Computed values

formula & space group & method & cell volume per atom [Å³ per atom] & expt. \\
\hline
Th7Rh3 & P63mc & PET-OMATPES (a learned potential that was trained on r2SCAN), at its own relaxed structure and not DFT's & 27.4 & volume = 27.40 Å³/atom (diffraction) \\